formula; space group; system; functional; remark; cell volume per atom [A^3/atom]; expt.
HfTiO4; Pc; +0.5% biaxial strain in the (001) plane; DFT (PBE); -; 11.1; -
TiPtIr2Si4; Pm; -1.5% uniaxial strain along [001]; PET-MAD-S 1.6 (machine-learned potential); -; 14.9; -
zirconium titanium molybdenum selenide (Zr2TiMoSe8); P2/m, No. 10; ε_[010] = -3%, uniaxial; PBE+D3(BJ); -; 21.4; -
wurtzite cadmium oxide; P63mc, No. 186; -; revPBE+D3(BJ); -; 16.8; CdO (Fm-3m): volume 12.95 Å³/atom (diffraction)
Ge4Si3; R3m, No. 160; -1.2% isotropic strain within the (0001) plane; PET-MAD-S 1.6 (machine-learned potential); -; 21.2; -
Au-Cu-Sn compound AuCuSn2; P-3m1, No. 164; -; PET-OMAD-S (machine-learned potential); -; 20.3; -
BiSbSe3; R3m, No. 160; -; PBE+D4; -; 27.3; -
RuRhAl2; P4/mmm; -; DFT (PBE); -; 13.5; -
AlPb2BiO6; Fm-3m; -; SevenNet-l3i5 (machine-learned potential); -; 13.3; -
lead cadmium sulfide (PbCdS2); P4/mmm, No. 123; at 1.5 GPa; MACE-MPA-0 (machine-learned potential); -; 23.4; -
In3SbS3; R3c, No. 161; -; PET-OMAD-S (machine-learned potential); -; 24.5; -
zirconium tetrachloride; P2/c, No. 13; -; PBE+D3(BJ); doubtful; 27.6; volume 27.82 Å³/atom (diffraction)